coesite (SiO2), window: 770 1250 by PBEsol → position of the strongest infrared absorption line in the range 770 to 1250 cm⁻¹ 1041 1/cm, integrated intensity of the strongest infrared band in the 770–1250 cm⁻¹ region 582 km/mol per formula unit, volume-normalized sum of IR mode intensities from 770 to 1250 cm⁻¹ 54.63 km/mol per Å³, fraction of the full-spectrum IR intensity in the strongest line between 770 and 1250 cm⁻¹ 23 %, ω_max(Γ) without LO-TO splitting 1194 1/cm [measured: SiO2 (rutile (stishovite), P42/mnm): highest zone-centre phonon = 967 cm⁻¹ (Raman scattering)]
ZrSiO4 [I41/amd], window: 770 1250 by PBEsol → position of the strongest infrared absorption line in the range 770 to 1250 cm⁻¹ 849 1/cm, integrated intensity of the strongest infrared band in the 770–1250 cm⁻¹ region 2574 km/mol per formula unit, volume-normalized sum of IR mode intensities from 770 to 1250 cm⁻¹ 55.70 km/mol per Å³, fraction of the full-spectrum IR intensity in the strongest line between 770 and 1250 cm⁻¹ 41 %, ω_max(Γ) without LO-TO splitting 993 1/cm [measured: highest zone-centre phonon = 1008 cm⁻¹ (zircon, tetragonal, Raman spectroscopy)]